First-principles data

triclinic ScAlBr₂Cl₄ [P1̄] | PET-OMat-S (machine-learned potential) | G_VRH: 22.00 GPa | polycrystalline Young's modulus (Hill): 50.80 GPa | maximum zone-centre phonon frequency ω_max of the modelled cell: 313.8 cm-1 | alloy formation enthalpy from the R3̄ parent compounds ScAlCl₆ and ScAlBr₆: 8.308 meV atom⁻¹
monoclinic GeCSi₆(010) surface [Cm], 7.3 Å film | r²SCAN | electron affinity: 4.99 eV
monoclinic FeNi₅O₆ [C2/m], copper on the nickel site (site 1 of 3), 1 in 10 | WC (remark: not the ground state) | electronic density of states near the Fermi level (within about 0.4 eV): 0.699 states/eV per atom | electron spin polarization in an energy window around E_F: -41.22 % | cell spin magnetic moment: 25.06 μB | largest on-site spin moment: 3.821 μB
hexagonal ZnS | PBEsol | average volume per atom: 19.2 Å3/atom; vs measured: volume = 19.81 Å³/atom (diffraction)
rutile CrO₂(001) surface, 7.2 Å film | PBEsol | magnetic moment per atom: 0.67 μB/atom
tetragonal Hf₂Au(110) surface [I4/mmm], 11.3 Å film | PBE (remark: doubtful: it includes the strain energy of another functional's geometry) | specific surface energy: 1.91 J m⁻²
C [Fmmm] | rev-vdW-DF2 | lowest zone-centre optic mode frequency (negative when imaginary): 842.4 cm-1
Ga3Te2Se, sheet | PET-OMat-S (machine-learned potential) | ΔE_mix vs. isostructural 2D GaTe and 2D GaSe: 8.349 meV atom⁻¹
monoclinic CoNiSe₄ [P2/m] | PBEsol | B_0: 119 GPa
Nb5W3C8 [I4/mmm] | PET-OMat-S (machine-learned potential) (remark: doubtful: the cell and its end members may not have kept one structure) | alloy formation enthalpy from the Fm3̄m parent compounds NbC and WC: -1.248 meV atom⁻¹
rhombohedral TiHfCN [R3m], neutral vacancy on the nitrogen sublattice, 28-atom cell, from the pure elements | PBE | formation enthalpy: 2.65 eV
hexagonal tungsten bronze-type AlF₃, lead on the aluminum site (site 1 of 2), 1 in 6 | PBEsol (remark: doubtful) | energy of substitution: 7.40 eV
monoclinic ordered Hf₀.₅Ti₀.₅GeSi(100) surface [C2], 8.7 Å film | PW91 | electronic density of states near the Fermi level (within about 0.2 eV): 0.458 states/eV per atom
Be2YNbSi2 [P-3m1], neutral Be vacancy, 24-atom cell, from the pure elements | PBE | formation enthalpy: 0.75 eV
trigonal ordered Mg₀.₅Zn₀.₅O(112̄0) surface [P3m1], 6.6 Å film | PBE0@PBE | calculated band gap: 4.68 eV; vs measured: Mg0.5Zn0.5O (alloy): band gap = 4.5 eV (film)
monoclinic SnPt₄Se₁₀ [C2/m], 2D sheet, 2 layers | LDA | ionization energy: 5.29 eV
tetragonal BaMgSi(100) surface [P4/nmm], 11.5 Å film | WC (remark: doubtful: it includes the strain energy of another functional's geometry) | specific surface energy: 0.86 J m⁻²
trigonal TaWTiN₃ [P3] | PBEsol | length of lattice vector a: 5.101 Å | c lattice constant: 2.823 Å
rhombohedral BiSbI₆ [R3], 2D sheet, 3 layers | HSE06@PBE | ionization energy: 6.50 eV
SnSi4Ge5 [Cm] | PBEsol | length of lattice vector a: 6.930 Å | b-axis lattice constant: 20.01 Å | c lattice constant: 4.001 Å
tetragonal Ge₂Si₅C [I4̄], arsenic on the silicon site (next to 4 Si), 1 in 20 | vdW-DF-cx (remark: doubtful: it includes the strain energy of another functional's geometry) | energy of substitution: 0.23 eV
monoclinic AgO(001) surface, 8.1 Å film | r²SCAN | ⟨d_NN⟩: 2.057 Å | height difference between the highest and lowest nuclei in the film: 7.237 Å | smallest interatomic separation: 2.001 Å
rhombohedral PbSnTe₂(112̄0) surface [R3̄m], 4.5 Å film | PBEsol | electron affinity: 3.73 eV
orthorhombic SnSi₂CGe₂(100) surface [Imm2], 5.8 Å film | WC | work function: 4.74 eV
monoclinic ordered InP₀.₂As₀.₈ [Cm], neutral vacancy on the indium sublattice (site 4 of 5), 30-atom cell | LDA | cell spin magnetic moment: 1.048 μB | largest on-site spin moment: 0.248 μB
BP [R-3m], (11-20) surface, 9.7 Å film | PBE | electron affinity: 4.94 eV
monoclinic Hf₆C₅ [C2/m], phosphorus on the carbon site (site 3 of 3), 1 in 15 | r²SCAN | length of lattice vector a: 5.747 Å | b-axis lattice constant: 9.894 Å | c lattice constant: 5.716 Å | average distance from the impurity site to the 6 nearest atoms: 2.451 Å | change in cell volume per atom: 2.440 %
W2S3Se [Pm], sheet, 1 layer | MACE-MPA-0+D3(BJ) (machine-learned potential) | energy of cleavage: 0.54 J m⁻²
wurtzite MgTe [P63mc], (10-10) surface, 12.0 Å film | PBE | specific surface energy: 0.29 J m⁻²
orthorhombic ordered TaAs₀.₅P₀.₅(010) surface [Imm2], 8.5 Å film | PBEsol | work function: 4.77 eV
orthorhombic TiPdAlAs(100) surface [Pmn2₁], 3.6 Å film | PBE | ionization energy: 4.22 eV
hexagonal Hg(112̄0) surface [P6/mmm], 11.2 Å film | PBEsol | work function: 4.18 eV; vs measured: Hg (solid, R-3m): work function = 4.46 eV (polycrystal, 173 K, photoemission)